First-principles data

When a 2D form of cadmium oxide (ε_biax = -2.4% in plane) is calculated with SevenNet-l3i5 (machine-learned potential), the max. Γ phonon freq. (computed cell) is 489.8 cm-1, the strain energy is 10.34 meV atom⁻¹ and the mean in-plane 2D stress (positive = tensile) is -1.443 N/m. We ran vdW-DF2 on litharge (lead(II) oxide) and found that its max. Γ phonon freq. (computed cell) is 365.7 cm-1. When cubic RbNiF3 (Pm-3m) is calculated with DFT (r2SCAN), the max. Γ phonon freq. (computed cell) is 490.9 cm-1 and the maximum spin magnetic moment on a single atom is 1.714 Bohr magnetons. When InAgO (indium silver oxide) (Cmme) is calculated with PW91, the max. Γ phonon freq. (computed cell) is 415.2 cm-1. We ran PET-OMat-S (machine-learned potential) on the Sr-Al-Ga compound SrAl3Ga (Cccm) and found that its max. Γ phonon freq. (computed cell) is 354.0 cm-1 and its ΔE vs. I-4m2 order is -2.987 meV atom⁻¹. When SnMoO5 (Pmn21) is calculated with PET-OMat-S (machine-learned potential), the max. Γ phonon freq. (computed cell) is 874.4 cm-1. When PTO (I4/mcm) is calculated with DFT (PBEsol), the max. Γ phonon freq. (computed cell) is 788.9 cm-1. We ran DFT (LDA) on alpha-iron(III) fluoride (ε_biax = +3% in the (0001) plane) (remark: doubtful: it relaxed to a cell whose proportions differ from the given one's by over 8%) and found that its max. Γ phonon freq. (computed cell) is 690.0 cm-1, its maximum spin magnetic moment on a single atom is 4.089 Bohr magnetons, its strain energy is 73.87 meV atom⁻¹ and its average in-plane normal stress (+ tensile, − compressive) is -9.358 GPa. As measured, unstrained FeF3 (rhombohedral, R-3c) has an ordered moment of 4.45 μB (for Fe, neutron diffraction). We ran SevenNet-0 (machine-learned potential) on Sr2NiTeO6 (P4/mcc) (remark: not the ground state) and found that its max. Γ phonon freq. (computed cell) is 687.8 cm-1 and its ΔE vs. I4/m order is 89.28 meV atom⁻¹. When rhombohedral antimony (R-3m) is calculated with DFT (PBEsol), the max. Γ phonon freq. (computed cell) is 140.8 cm-1. We ran PET-OMat-S (machine-learned potential) on manganese telluride (R-3m) and found that its max. Γ phonon freq. (computed cell) is 184.5 cm-1. When ThHf2O6 (thorium hafnium oxide) (C2/c) (fixed ThTi2O6 cell) is calculated with DFT (r2SCAN), the max. Γ phonon freq. (computed cell) is 807.5 cm-1. We ran CHGNet 0.3.0+D3(BJ) (machine-learned potential) on CoZnTe2 (cobalt zinc telluride) (P-4m2) (+3% (001) biaxial strain, out-of-plane dimension fixed) and found that its max. Γ phonon freq. (computed cell) is 167.8 cm-1, its strain energy is 17.52 meV atom⁻¹ and its average in-plane normal stress (+ tensile, − compressive) is 3.407 GPa. We ran PET-OMAD-S (machine-learned potential) on LiAuSb (lithium gold antimonide) (P4222) and found that its max. Γ phonon freq. (computed cell) is 319.1 cm-1 and its ΔE vs. F-43m order is 102.0 meV atom⁻¹. When niobium (I4/mmm) is calculated with DFT (PBE) (remark: doubtful), the max. Γ phonon freq. (computed cell) is 216.2 cm-1. When NaBTe2 (Amm2) is calculated with MACE-MPA-0 (machine-learned potential) (remark: doubtful: it relaxed to a cell whose proportions differ from the given one's by over 8%), the max. Γ phonon freq. (computed cell) is 644.5 cm-1. When cubic KTO is calculated with DFT (PBEsol), the max. Γ phonon freq. (computed cell) is 917.0 cm-1. We ran rVV10 on NiCl2 (C2/m) (remark: not the ground state) and found that its max. Γ phonon freq. (computed cell) is 259.7 cm-1 and its maximum spin magnetic moment on a single atom is 1.480 Bohr magnetons. When NiCl2 (R-3m) is measured, the ordered moment is 2.11 μB (for Ni). We ran SevenNet-l3i5 (machine-learned potential) on sulphur dioxide (P41212) and found that its max. Γ phonon freq. (computed cell) is 1248 cm-1. We ran PET-OMat-S (machine-learned potential) on zinc oxide (R-3m) (fixed NiO cell) and found that its max. Γ phonon freq. (computed cell) is 528.4 cm-1. We ran rev-vdW-DF2 on tin monosulfide (Imm2) (ε_biax = -1.2% in the (010) plane) and found that its max. Γ phonon freq. (computed cell) is 100.7 cm-1, its strain energy is 3.465 meV atom⁻¹ and its average in-plane normal stress (+ tensile, − compressive) is -1.897 GPa. We ran MACE-MPA-0+D3(BJ) (machine-learned potential) on CsRbMnHgF6 (P4/nmm) (remark: doubtful: it relaxed to a cell whose proportions differ from the given one's by over 8%) and found that its max. Γ phonon freq. (computed cell) is 574.9 cm-1 and its ΔE vs. F-43m order is 104.2 meV atom⁻¹. We ran MACE-MPA-0 (machine-learned potential) on scandia (C2/m) (fixed In2O3 cell) and found that its max. Γ phonon freq. (computed cell) is 557.8 cm-1. We ran MACE-MPA-0 (machine-learned potential) on BaSrZrTiO6 (P4/nmm) and found that its max. Γ phonon freq. (computed cell) is 779.0 cm-1 and its ΔE vs. F-43m order is -4.253 meV atom⁻¹.